Simulation summary

Task: estimate the PET-MAD-S 1.6 (machine-learned potential) result for ZnLi (Pm-3m).
Answer: volume 14.3 Å³ per atom
In experiments on ZnLi (Fd-3m), the volume is 15.14 Å³/atom (diffraction).

Q: What does PET-MAD-S 1.6 (machine-learned potential) give for ordered In0.8Ga0.2Sb (#44)?
A: The volume is 33.7 Å³ per atom.

Q: What does SCAN give for CdMg2As2 (P-3m1)?
A: The volume is 21.9 Å³ per atom.

Q: What does MACE-MPA-0 (machine-learned potential) give for BTaC2 (#160) (remark: doubtful: it relaxed to a cell whose proportions differ from the given one's by over 8%)?
A: The volume is 9.8 Å³ per atom.

Task: estimate the r2SCAN meta-GGA result for ordered Ta0.2Nb0.8N (#187) (+2.4% equibiaxial strain in (11-20)).
Answer: volume 11.2 Å³ per atom

Q: What does DFT-LDA give for HfSSe (#11) (uniaxial strain ε = +0.8% along [001])?
A: The volume is 22.2 Å³ per atom.

Q: What does DFT (PBEsol) give for FeSbO4 (F222)?
A: The volume is 12.4 Å³ per atom.

Q: What does DFT (PBEsol) give for CsTlNb2O7 (#123)?
A: The volume is 15.4 Å³ per atom.

Task: estimate the PET-OMat-S+D3(BJ) (machine-learned potential) result for anti-K2NiF4-type Ba4Sb2O.
Answer: volume 36.1 Å³ per atom
Measurements on Ba4Sb2O (I4/mmm) find a volume of 33.55 Å³/atom (diffraction).

Q: What does DFT-LDA give for Nowotny–Juza LiZnP?
A: The volume is 14.8 Å³ per atom.
In the lab, it shows a volume of 16.08 Å³/atom (diffraction).

Task: estimate the DFT (PBE) result for SnSi2CGe2 (#44).
Answer: volume 19.6 Å³ per atom

Task: estimate the PET-MAD-S 1.6 (machine-learned potential) result for ordered Sn0.25Si0.25Ge0.5 (#25) (at 1 GPa).
Answer: volume 24.7 Å³ per atom

Task: estimate the MACE-MPA-0 (machine-learned potential) result for Ba2SrSn3O9 (Cmmm).
Answer: volume 14.4 Å³ per atom

Q: What does r²SCAN+D3(BJ)-ATM give for ZnIn2SnO6 (P-6m2) (at 4.5 GPa)?
A: The volume is 12.3 Å³ per atom.

Q: What does MACE-MPA-0 (machine-learned potential) give for m-ZrO2 (+1.6% equibiaxial strain in (010))?
A: The volume is 12.5 Å³ per atom.
When unstrained ZrO2 (P21/c) is measured, the volume is 11.70 Å³/atom (diffraction).

Q: What does MACE-MPA-0 (machine-learned potential) give for SrPbTi2O6 (#25) (+2.4% equibiaxial strain in (100))?
A: The volume is 13.3 Å³ per atom.

Task: estimate the DFT (PBEsol) result for ordered Hf0.5Zr0.5N (#187) (uniaxial strain ε = +0.8% along [1-100]).
Answer: volume 11.6 Å³ per atom

Task: estimate the DFT (PBE) result for rock-salt RbCl (#225) (at 0.5 GPa).
Answer: volume 36.2 Å³ per atom
When RbCl (Fm-3m) at ambient pressure is measured, the volume is 35.63 Å³/atom (diffraction).

Q: What does optB88-vdW give for AsP3 (Cm)?
A: The volume is 21.4 Å³ per atom.

Q: What does PBE+U give for VMn5O8 (#12)?
A: The volume is 12.1 Å³ per atom.

Task: estimate the DFT (PBEsol) result for full-Heusler LiIrGa2.
Answer: volume 13.7 Å³ per atom
Measurements on it find a volume of 13.53 Å³/atom (diffraction).

Q: What does PET-OMat-S (machine-learned potential) give for ordered ZnSe0.5Te0.5 (#156)?
A: The volume is 26.6 Å³ per atom.

Task: estimate the DFT (PBE) result for LiNaClBr (#160) (-3% equibiaxial strain in (0001)).
Answer: volume 21.1 Å³ per atom

Q: What does DFT (PBEsol) give for MoCr3O8 (#10) (uniaxial strain ε = -2.4% along [001])?
A: The volume is 9.7 Å³ per atom.